Computed values

monoclinic Ba3Si2As4 (0 0 1) surface (space group No. 15), 6.5 Å thick layer; r2SCAN meta-GGA; electron affinity (EA) 2.7 eV
wolframite-type MgWO4 (space group P2/c); RS-DDH; theoretical E_gap 5.5 eV; vs expt.: band gap = 4.06 eV (wolframite, monoclinic)
monoclinic MgCdSSe (0 1 0) surface (space group No. 6), 18.7 Å thick layer; r2SCAN meta-GGA; ionisation energy 6.3 eV
BaMoO4 (space group P21/m); HISS+SOC; theoretical direct gap Eg,dir 6.591 eV; vs expt.: BaMoO4 (I41/a): optical gap = 4.43 eV (at an unstated temperature, by optical absorption, on a single crystal)
trigonal Mo2CuAl9 (space group No. 149), Cu_Mo^{0} (next to 9 Al and 3 Cu), 36 atoms per supercell; r2SCAN meta-GGA; mean outward relaxation of the nearest neighbours around the defect -0.008 Å; largest displacement of a host atom 0.111 Å
orthorhombic KNaAg2I4 (space group No. 23); PET-OMAD-S+D3(BJ) (machine-learned potential); V/N 32 Å³/atom
CaNi2O5 (space group Pmmn); vdW-DF2; theoretical E_gap 0.0 eV
CrCo3 (space group P63/mmc); DFT (PBEsol) (remark: doubtful); density of states within about 0.4 eV of the Fermi energy 1.073 states/eV per atom; spin polarization near the Fermi level -10.39 %; largest local magnetic moment (spin contribution) 0.803 μ_B